## Ga2AlBAs4 (space group Pm)
DFT (LDA) results
V/N: 20.0 Å³/atom

## Ba2GeSe2S2 (space group No. 11)
DFT (r2SCAN) results
V/N: 29.7 Å³/atom

## Th3Na (space group No. 221)
DFT-PBEsol results
V/N: 30.3 Å³/atom

## indium(III) antimonide (space group No. 119)
DFT (r2SCAN) results
V/N: 35.4 Å³/atom
measured: InSb (F-43m): volume 34.12 Å³/atom (diffraction)

## CuNiSb2 (space group No. 164)
PET-OMat-S (machine-learned potential) results
V/N: 18.7 Å³/atom
measured: volume 18.26 Å³/atom (diffraction)

## CdPt2Sr2 (space group No. 71)
MACE-MPA-0 (machine-learned potential) results
V/N: 25.5 Å³/atom
measured: volume 24.86 Å³/atom (293 K, diffraction)

## akimotoite (MgSiO3) (space group R-3)
PET-MAD-S 1.6+D3(BJ) (machine-learned potential) results
V/N: 8.7 Å³/atom
measured: volume 8.75 Å³/atom (diffraction)

## Sn4AsS2Cl (space group No. 6)
rev-vdW-DF2 results
V/N: 26.1 Å³/atom

## PbBiBa2O6 (space group No. 12)
DFT (r2SCAN) results
V/N: 16.2 Å³/atom

## Sn8Sb4Br3Cl (space group No. 166)
DFT-PBE results
V/N: 31.9 Å³/atom

## Ta2NbV2C5 (space group No. 71)
DFT-PBEsol results
V/N: 10.2 Å³/atom

## GaAl5N4AsP (space group No. 143)
PET-OMat-S (machine-learned potential) results
V/N: 14.0 Å³/atom

## PdCoSi2 (space group No. 4)
DFT-PBE results
V/N: 12.6 Å³/atom

## AlFeCo2 (space group No. 123)
MACE-MPA-0 (machine-learned potential) results
V/N: 11.7 Å³/atom

## GaInTe5 (space group No. 82)
DFT-PBEsol results
V/N: 31.5 Å³/atom

## AlInSe3 (space group No. 155)
DFT (LDA) results
V/N: 22.5 Å³/atom

## Zn6As3BrCl2 (space group P31m)
DFT-PBEsol results
V/N: 23.9 Å³/atom

## VAsBr (space group P3m1)
PBE+D3(BJ) results
V/N: 19.4 Å³/atom

## h-gallium(II) telluride
PBE+D3(BJ) results
V/N: 29.9 Å³/atom
measured: GaTe (C2/m): volume 29.94 Å³/atom (diffraction)

## ZnCdO2 (space group No. 26)
DFT-PBE results
V/N: 14.6 Å³/atom

## ZrTaNb4N6 (space group Cm)
DFT-PBEsol results
V/N: 10.9 Å³/atom

## Fe2Te3Se (space group No. 6)
DFT (LDA) results
V/N: 19.3 Å³/atom

## Sr2PdO3 (space group Immm)
PET-MAD-S 1.6 (machine-learned potential) results
V/N: 15.1 Å³/atom
measured: volume 15.10 Å³/atom (diffraction)

## Zn5CdS4Te2 (space group No. 8)
MACE-MPA-0+D3(BJ) (machine-learned potential) results
V/N: 22.9 Å³/atom

## AlIn3O6 (space group No. 146)
DFT-PBE results
V/N: 12.2 Å³/atom

## Hg4TeSe3 (space group No. 215)
Stillinger-Weber (force field) results
V/N: 29.5 Å³/atom

## rock-salt hafnium mononitride (space group No. 225)
DFT-PBE results
V/N: 11.7 Å³/atom
measured: volume 11.53 Å³/atom (diffraction)

## AlInO3 (space group No. 155)
DFT-PBE results
V/N: 10.9 Å³/atom

## Nb (space group Im-3m)
ADP (force field) results
V/N: 17.7 Å³/atom
measured: volume 18.56 Å³/atom (diffraction)

## Mg2Cd2S2TeSe (space group Cmm2)
DFT-PBEsol results
V/N: 26.8 Å³/atom

## Sn3S2Se4 (space group No. 8)
SevenNet-0+D3(BJ) (machine-learned potential) results
V/N: 23.9 Å³/atom

## AsSbSeTe2 (space group No. 44)
DFT-PBEsol results
V/N: 26.7 Å³/atom